Crystal & Symmetry & Functional & Mean atomic volume [A^3/atom] & lab value \\
\hline
CaTiN2 & Pmmn & PET-OMAD-S (machine-learned potential) & 13.1 & volume = 13.41 Å³/atom (293 K, diffraction) \\